Be5Pt (F-43m): theory against experiment

### Lattice constant a
| source | value | notes |
|---|---|---|
| DFT (PBE) | 5.971 Å | calculated |
| DFT (PBEsol) | 5.941 Å | calculated |
| r2SCAN meta-GGA | 5.963 Å | calculated |
| experiment | 5.971 Å | single crystal, single-crystal X-ray diffraction |